Calculated properties

## zirconium cobalt silicide ZrCoSi [Pnma], (100) facet, film 12.8 angstroms in thickness
vdW-DF-cx results
work function: 4.51 eV

## VIr [C2/m]
PBEsol results
density of states within about 0.4 eV of the Fermi level: 1.073 states/eV per atom

## MgMoN2 [P63/mmc], La substituting for Mo, 1 in 8
r²SCAN results
lattice constant a: 2.988 Å
lattice constant c: 10.55 Å
mean distance from the doped site to its 6 nearest neighbours: 2.320 Å
change in volume per atom: 5.753 %

## SrBeAsH(11-20) [P3m1], film 9.9 angstroms in thickness
PBEsol+D3(BJ) results
electron affinity: 2.91 eV

## potassium silver cobalt hydride K2AgCoH6 [P-3m1], (11-20) facet, film 8.4 angstroms in thickness
HSE06 results
distance between the film's outermost nuclei: 7.707 Å
shortest distance between two atoms: 1.545 Å

## barium calcium bismuth oxide Ba2CaBiO6 [R-3], (11-20) facet, film 6.1 angstroms in thickness
PBEsol results
work function: 5.58 eV

## barium cobalt silicide BaCoSi [P4/nmm]
PBEsol results
density of states within about 0.4 eV of the Fermi level: 0.726 states/eV per atom
largest spin moment on one atom: 0.000 μB

## MgMo2Si2 [P4/mbm], (100) surface, 13.2 Å film
LDA results
work function: 4.56 eV

## CaSiO3 [Cmcm]
r²SCAN results
volume: 9.3 Å³ per atom
experiment: CaSiO3 (P-1): volume = 13.23 Å³/atom (diffraction)

## MgPtIn intermetallic, film, in (100) orientation,, approximately 14 Å thick, with Ga on the outermost In sites
PBEsol results
calculated band gap: 0.00 eV

## Sb2AsS2 [C2/m], Ni-on-Sb substitution (NiSb) (3-fold site), 1/12 substitution
r²SCAN results
net spin moment of the cell: 1 μB
largest spin moment on one atom: 0.636 μB

## erbium copper silicide ErCu2Si2 [I4/mmm], (100) facet, film 5.9 angstroms in thickness
PBEsol results
remark: doubtful
density of states within about 0.2 eV of the Fermi level: 1.691 states/eV per atom

## Co2Ni5RuGe2Si6 [P1]
r²SCAN results
density of states within about 0.4 eV of the Fermi level: 0.347 states/eV per atom
energy of mixing from CoNi3GeSi3 and CoRu3GeSi3 in the R3 structure: -17.48 meV/atom

## Fe4Rh5Cu intermetallic [P4/mmm]
PBEsol results
elastic constant C13: 177.9 GPa
elastic constant C33: 298.9 GPa
elastic constant C44: 119.3 GPa
largest spin moment on one atom: 3.231 μB
Poisson's ratio (Hill average): 0.323
longitudinal speed of sound in a polycrystal: 5.705 km/s

## cesium barium iodide Cs2BaI4 [C2/m], (010) facet, film 5.1 angstroms in thickness
HISS results
ionization potential: 7.05 eV

## scandium hafnium phosphide Sc2HfP2 [P4/mbm]
PBEsol results
energy of formation: -1.28 eV per atom

## SnGeSe3 [P21/c]
rev-vdW-DF2 results
volume: 27.4 Å³ per atom

## IrCo3Ni [R3m], (11-20) surface, 7.7 Å film
BEEF-vdW results
density of states within about 0.2 eV of the Fermi level: 1.244 states/eV per atom
spin polarisation near the Fermi level: -46.38 %
largest spin moment on one atom: 1.880 μB

## AgCuAl [P21/m], (010) surface, 4.4 Å film
optPBE-vdW results
remark: doubtful: it includes the strain energy of another functional's geometry
surface energy: 0.93 J/m²

## LaCo2Ga5 intermetallic [Immm], (010) facet, film 10.2 angstroms in thickness
HSE06 results
work function: 3.91 eV

## aluminum sulfide Al2S3 [R-3c]
r²SCAN results
elastic constant C44: 53.94 GPa
Poisson's ratio (Hill average): 0.262
longitudinal speed of sound in a polycrystal: 8.027 km/s
transverse speed of sound in a polycrystal: 4.560 km/s
elastic Debye temperature: 585.0 K

## ordered Mg0.25Zn0.75Te(11-20) [P3m1], film 4.3 angstroms in thickness
HSE06 results
surface energy: 0.21 J/m²

## HfSeTe [Pm]
LDA results
density of states within about 0.4 eV of the Fermi level: 0.189 states/eV per atom

## Y6AuAg5 intermetallic [P2/m], Ca-on-Y substitution (CaY) (14-fold site), 1/12 substitution
HSE06 results
density of states within about 0.4 eV of the Fermi level: 0.554 states/eV per atom